First-principles data

| crystal | symmetry | system | expt. | method | result |
|---|---|---|---|---|---|
| Hf<sub>5</sub>C<sub>4</sub>N | I4/m | (100) facet, film 10.9 angstroms in thickness | - | PET-OMat-S (machine-learned potential) | γ<sub>surf</sub> 2.18 J/m2 |
| ZrMoN<sub>2</sub> | Pnma | substitutional B on the N site (next to 3 Mo and 3 Zr), site fraction 1/16 | - | r2SCAN | substitutional energy 1.35 eV |
| SrRhAuGa<sub>2</sub> | Cmme | substitutional Pd on the Rh site, site fraction 1/6 | - | HSE06 | near-Fermi-level density of states (DOS, window half-width ≈ 0.4 eV) 0.338 states/eV per atom |
| Cr<sub>2</sub>AlC | R-3m | (11-20) facet, film 4.2 angstroms in thickness | - | HSE12s | net magnetic moment μ 1.60 μB/atom |
| wolframite-type ScNbO<sub>4</sub> | P2/c | - | band gap = 4.8 eV (monoclinic wolframite-type, powder, UV-vis diffuse reflectance) | TASK | theoretical maximum gap around the Fermi energy 4.486 eV; theoretical energy separation between the highest filled and lowest empty states 4.486 eV |
| Ti<sub>2</sub>W<sub>2</sub>AlC<sub>3</sub> | P6<sub>3</sub>mc | substitutional Ta on the Ti site (6-fold site), 25% Ta substitution | - | TPSS | near-Fermi-level density of states (DOS, window half-width ≈ 0.4 eV) 0.344 states/eV per atom |
| SrLaRh<sub>5</sub>As<sub>2</sub> | P4/mmm | - | - | r2SCAN | near-Fermi-level density of states (DOS, window half-width ≈ 0.4 eV) 0.476 states/eV per atom |
| chalcopyrite CuAlS<sub>2</sub> | - | substitutional Mo on the Cu site, site fraction 1/8 | - | LDA | total magnetic moment per cell 5 Bohr magnetons; highest spin magnetic moment among all atomic sites 4.062 Bohr magnetons |
| ZrTi<sub>7</sub>C<sub>4</sub> | Pm | neutral Ti vacancy defect (site 3 of 5), cell size N<sub>atoms</sub> = 36 | - | r2SCAN | near-Fermi-level density of states (DOS, window half-width ≈ 0.4 eV) 0.611 states/eV per atom |
| KTlO2 | R-3m | (11-20) surface, 6.9 Å film | - | HSE06 | conduction band minimum below the vacuum level 2.59 eV |
| Ba<sub>2</sub>ScPd<sub>4</sub>Sb<sub>3</sub> | P-4m2 | - | - | HSEsol | near-Fermi-level density of states (DOS, window half-width ≈ 0.4 eV) 0.416 states/eV per atom |
| Cd<sub>2</sub>CuP<sub>2</sub>O<sub>8</sub> | P-1 | (001) facet, film 13.0 angstroms in thickness | - | r²SCAN+D3(BJ)-ATM | net magnetic moment μ 0.08 μB/atom |